Calculations on rhombohedral In₂PN (#160) with LAK yield an electronic DOS in a window of about ±0.2 eV centered on the Fermi energy of 0.074 states/eV per atom.

Calculations on AlB2-type ScB₂ (#191) with DFT-PBE yield an electronic DOS in a window of about ±0.2 eV centered on the Fermi energy of 0.311 states/eV per atom and an average Fermi velocity of 5.974 10⁵ m/s.

With DFT (LDA), we obtain for L12 TiPd₃ (remark: doubtful) an electronic DOS in a window of about ±0.2 eV centered on the Fermi energy of 0.319 states/eV per atom.

With TPSS, we obtain for trigonal TiAgAl₂ (#156) an electronic DOS in a window of about ±0.2 eV centered on the Fermi energy of 0.924 states/eV per atom and an average Fermi velocity of 2.363 10⁵ m/s.

Calculations on cubic ZrW₃N₄ (#221) with DFT-PBE (remark: doubtful) yield an electronic DOS in a window of about ±0.2 eV centered on the Fermi energy of 0.549 states/eV per atom.

With DFT (LDA), we obtain for half-Heusler MgPdSb (#216) an electronic DOS in a window of about ±0.2 eV centered on the Fermi energy of 0.399 states/eV per atom and an average Fermi velocity of 8.337 10⁵ m/s.

With LDA (VWN), we obtain for rocksalt HfN (+1.6% [110] uniaxial strain) an electronic DOS in a window of about ±0.2 eV centered on the Fermi energy of 0.302 states/eV per atom, an average Fermi velocity of 10.89 10⁵ m/s, a free-carrier plasma energy averaged over all directions of 9.217 eV and a mean ρ0 × λ over crystal directions of 6.537 10⁻¹⁶ Ω m². Measurements on HfN (Fm-3m) find a plasma energy of 8.01 eV (film, 295 K, Drude-Lorentz fit to published optical spectra).

Calculations on Ni3In2S2 (R-3m) with DFT-PBE yield an electronic DOS in a window of about ±0.2 eV centered on the Fermi energy of 0.491 states/eV per atom.

Calculations on cubic WSi (#221) (same cell size and shape as RuSi) with DFT-PBE yield an electronic DOS in a window of about ±0.2 eV centered on the Fermi energy of 0.987 states/eV per atom and an average Fermi velocity of 5.136 10⁵ m/s.

Calculations on bcc K (-1% [110] uniaxial strain) with PBE+D4 yield an electronic DOS in a window of about ±0.2 eV centered on the Fermi energy of 0.738 states/eV per atom, an average Fermi velocity of 8.340 10⁵ m/s, an elastic strain energy of -0.974 meV per atom and a uniaxial normal stress (compression negative) of 0.093 GPa.

With PBE+D2, we obtain for tetragonal RuCuAl₂ (#123) an electronic DOS in a window of about ±0.2 eV centered on the Fermi energy of 0.298 states/eV per atom and an average Fermi velocity of 6.608 10⁵ m/s.

With WC, we obtain for TaNb2 (I4/mmm) an electronic DOS in a window of about ±0.2 eV centered on the Fermi energy of 1.324 states/eV per atom and an average Fermi velocity of 4.997 10⁵ m/s.